Formula & Space group & System & Method & Remark & Magnetic moment [μB per atom] & measured \\
\hline
La$_{2}$LiO$_{6}$Ru & No. 14 & +0.75% isotropic strain within the (100) plane & GGA-PBE & not the ground state & 0.30 & - \\
B$_{4}$Fe$_{2}$Mo & No. 71 & [001] axis strained by +1.5%, remaining dimensions unchanged & LDA (VWN) & - & 0.19 & - \\
EuCoGe2 & Immm & - & PBE+U & - & 1.74 & - \\
Se$_{6}$SnVZr & No. 156 & - & GGA-PBE & - & 0.13 & - \\
CoCu & No. 166 & +1.5% uniaxial deformation along [11-20] & MS2 & - & 0.88 & - \\
L11 CoPt & - & -1.5% uniaxial deformation along [0001] & GGA-PBEsol & - & 1.05 & unstrained CoPt (tetragonal, P4/mmm): saturation moment per atom 1.18 μB (low temperature) \\
C14 Fe$_{2}$Sc & - & - & GGA-PBE & - & 0.88 & net moment 0.773 μB/atom (at 4 K, from magnetisation isotherms, on a powder) \\
NiO$_{3}$Sc & No. 62 & - & PBE+U & - & 0.60 & - \\
NbMoO5 & Amm2 & on the lattice of VMoO5 & GGA-PBE & - & 0.08 & - \\
CaCdNi$_{4}$O$_{8}$ & No. 216 & - & revPBE & - & 0.28 & - \\
Fe$_{3}$Ga$_{2}$Mo$_{3}$ & No. 166 & - & GGA-PBE & - & 0.43 & - \\
kesterite Cu$_{2}$NiS$_{4}$Sn & - & -0.75% isotropic strain within the (001) plane & GGA-PBEsol & - & 0.05 & - \\
Fe$_{2}$Mg$_{2}$MnO$_{5}$ & No. 1 & - & r²SCAN & - & 0.00 & - \\
Lu2NiSi3 & Pnnm & - & GGA-PBE & - & 0.00 & - \\
Co2PtNi2 & R3m & +2.4% biaxial strain in the (11-20) plane & GGA-PBEsol & - & 0.99 & - \\
La2Mn2GeO9 & C2/m & - & PBE+U & - & 0.43 & - \\
Mn3PtNi8 & C2/m & - & GGA-PBE & - & 1.17 & - \\
CrO$_{4}$Ta & No. 109 & +2% isotropic strain within the (001) plane & GGA-PBE & - & 0.50 & - \\
Ge$_{2}$Pd$_{3}$PtV$_{2}$ & No. 6 & - & RPBE & - & 0.31 & - \\
FeP$_{2}$S$_{6}$V & No. 5 & -1% isotropic strain within the (001) plane & LDA & - & 0.10 & - \\
Pb2FeTaO6 & P4/mmm & - & PBE+U & not the ground state & 0.50 & - \\
Au$_{2}$FeO$_{4}$Sc & No. 12 & -1% isotropic strain within the (001) plane & r²SCAN & - & 0.00 & - \\
NiFeSb & F-43m & - & r²SCAN & not the ground state & 1.32 & saturation moment per atom 0.787 μB (C1_b half-Heusler) \\
Pb2FeNbO6 & Fm-3m & spins ferromagnetic & PBEsol+U & - & 0.50 & - \\